First-principles data

Task: estimate the DFT-r2SCAN result for MgZrPt4Ga2 (Amm2).
Answer: a-axis lattice constant 7.187 Å, length of lattice vector b 3.412 Å, unit-cell parameter c 10.75 Å, ρ 13.04 g/cm^3, average nearest-neighbor distance 2.612 Å and minimum first-shell distance around Zr 2.857 Å

Task: estimate the DFT-r2SCAN result for AlRh2Ta (P4/mmm) (uniaxially strained by -2% along [110]).
Answer: near-Fermi-level density of states (DOS, window half-width ≈ 0.2 eV) 0.467 states/eV per atom, ⟨v_F⟩ 6.352 10⁵ m/s, strain energy 4.251 meV/atom and uniaxial normal stress (compression negative) -4.771 GPa

Q: What does DFT-HSE06 give for a 2D sheet of CdGe5O6?
A: The computed direct band gap is 2.083 eV.

Q: What does rVV10 give for S8TiV2W (Pmm2) (remark: without LO-TO splitting)?
A: The highest phonon wavenumber at q = 0 (without LO–TO splitting) is 398 1/cm.

Q: What does HSE12 give for GaIn4N5 (I-4) ((001)-plane biaxial strain: -1.2%)?
A: The computed direct band gap is 1.262 eV, the strain energy is 2.338 meV/atom and the ⟨σ_∥⟩ (tension positive) is -2.189 GPa.
Measurements on Ga0.2In0.8N (alloy, P63mc) find a band gap of 0.98 eV (film, 10 K, photoluminescence).

Q: What does GW (G0W0 from r2SCAN) give for CdCu2S3SeSi (Cm)?
A: The computed direct band gap is 1.603 eV.

Task: estimate the BEEF-vdW result for BaGe2Ru2 (Fddd) (P = 3 GPa).
Answer: near-Fermi-level density of states (DOS, window half-width ≈ 0.2 eV) 0.291 states/eV per atom

Q: What does DFT-PBEsol give for Ti5ZnSn2 (I4/mmm)?
A: The near-Fermi-level density of states (DOS, window half-width ≈ 0.2 eV) is 1.036 states/eV per atom.

Q: What does DFT-HSE06 give for Cs4CuRbSb2 (R-3m) (uniaxially strained by +2% along [1-100])?
A: The average lateral strain is -0.680 %.

Task: estimate the PBEsol0 result for BeCd3S4 (I-42m) (uniaxially strained by +2% along [110]).
Answer: computed bandgap energy 3.19 eV

Task: estimate the DFT-HSE06 result for Ba2O6SbTl (R-3) (remark: without LO-TO splitting).
Answer: highest phonon wavenumber at q = 0 (without LO–TO splitting) 727 1/cm

Task: estimate the DFT-PBEsol result for AgCuIr8 (P4/m).
Answer: computed bandgap energy 0.00 eV

Task: estimate the optB88-vdW result for ReS3SeTi (R3m).
Answer: near-Fermi-level density of states (DOS, window half-width ≈ 0.2 eV) 0.695 states/eV per atom, DOS spin polarization near E_F 21.63 % and maximum local spin moment 0.228 μB

Task: estimate the DFT-HSE06 result for RhRu5 (C2/m) ((001)-plane biaxial strain: +2.4%, cell clamped out of plane).
Answer: computed bandgap energy 0.00 eV

Q: What does DFT-PBEsol give for Pd3InSn2 (P-6m2) (at 2 GPa)?
A: The cell volume per atom is 19.7 A^3/atom.

Task: estimate the GAM result for MnBiO (R-3m) (remark: doubtful).
Answer: DOS spin polarization near E_F 6.12 %